Relaxed structures from a DFT study of Nb on W's site in WSe2 (P63/mmc)

They can include metastable forms and reference structures, such as a clean host or a free molecule. Learned potentials proposed many of the starting structures, and made any amorphous part.

A periodic cell (NbSe36W17, charge +1, net moment 2 μB), relaxed in HSE06 with forces of up to 0.15 eV/Å left:
54
Lattice="9.9001 0 0 4.95 8.5737 0 0 0 13.1509" pbc="T T T"
Se 1.683 0.935 1.616
Se 8.221 0.937 1.621
Se 4.95 0.955 1.633
Se 3.306 3.814 1.639
Se 6.608 3.813 1.64
Se 9.9 3.85 1.618
Se 4.955 6.679 1.641
Se 8.262 6.675 1.627
Se 11.548 6.669 1.632
W 3.301 1.903 3.286
W 6.583 1.897 3.286
Nb 9.902 1.904 3.285
W 4.953 4.766 3.286
W 8.25 4.784 3.286
W 11.548 4.766 3.285
W 6.619 7.611 3.284
W 9.9 7.622 3.286
W 13.182 7.611 3.285
Se 4.949 0.955 4.939
Se 3.304 3.818 4.933
Se 6.608 3.814 4.931
Se 4.954 6.679 4.93
Se 8.26 6.678 4.944
Se 11.55 6.67 4.939
Se 1.683 0.936 4.955
Se 8.22 0.939 4.95
Se 9.9 3.851 4.953
Se 3.3 1.903 8.209
Se 6.6 1.903 8.209
Se 9.899 1.903 8.209
Se 4.949 4.761 8.21
Se 8.25 4.761 8.209
Se 11.549 4.761 8.208
Se 6.599 7.62 8.209
Se 9.899 7.62 8.211
Se 13.2 7.62 8.209
W 1.655 0.957 9.859
W 4.954 0.958 9.859
W 8.255 0.957 9.858
W 3.304 3.815 9.858
W 6.605 3.814 9.858
W 9.905 3.815 9.858
W 4.954 6.673 9.858
W 8.254 6.673 9.858
W 11.556 6.672 9.858
Se 3.298 1.906 11.509
Se 6.599 1.906 11.508
Se 9.898 1.905 11.508
Se 4.948 4.764 11.507
Se 8.249 4.763 11.508
Se 11.549 4.764 11.508
Se 6.599 7.622 11.508
Se 9.899 7.621 11.506
Se 13.199 7.622 11.508

A periodic cell (NbSe36W17, charge +1, net moment 2 μB), relaxed in DD-RSH-CAM:
54
Lattice="9.9001 0 0 4.95 8.5737 0 0 0 13.1509" pbc="T T T"
Se 1.682 0.934 1.614
Se 8.224 0.938 1.621
Se 4.948 0.956 1.628
Se 3.309 3.816 1.632
Se 6.609 3.812 1.635
Se 9.899 3.85 1.615
Se 4.955 6.68 1.635
Se 8.264 6.676 1.618
Se 11.547 6.666 1.627
W 3.301 1.907 3.286
W 6.578 1.898 3.286
Nb 9.907 1.907 3.285
W 4.955 4.766 3.285
W 8.246 4.79 3.286
W 11.552 4.763 3.285
W 6.623 7.604 3.284
W 9.899 7.621 3.285
W 13.18 7.606 3.284
Se 8.222 0.94 4.949
Se 4.946 0.956 4.943
Se 3.307 3.819 4.938
Se 6.609 3.814 4.936
Se 4.954 6.68 4.935
Se 11.549 6.668 4.943
Se 1.682 0.936 4.957
Se 9.898 3.851 4.956
Se 8.262 6.68 4.952
Se 3.3 1.903 8.207
Se 6.599 1.903 8.207
Se 9.899 1.903 8.206
Se 4.949 4.761 8.207
Se 8.25 4.761 8.206
Se 11.549 4.76 8.206
Se 6.599 7.619 8.207
Se 9.899 7.62 8.208
Se 13.2 7.62 8.206
W 1.655 0.957 9.859
W 4.954 0.959 9.86
W 8.255 0.958 9.859
W 3.305 3.815 9.859
W 6.605 3.814 9.859
W 9.904 3.816 9.859
W 4.954 6.674 9.859
W 8.255 6.673 9.859
W 11.555 6.672 9.858
Se 3.297 1.905 11.512
Se 6.599 1.905 11.512
Se 9.898 1.905 11.511
Se 4.948 4.763 11.51
Se 8.248 4.763 11.511
Se 11.549 4.763 11.511
Se 6.599 7.621 11.511
Se 9.899 7.621 11.51
Se 13.197 7.621 11.511
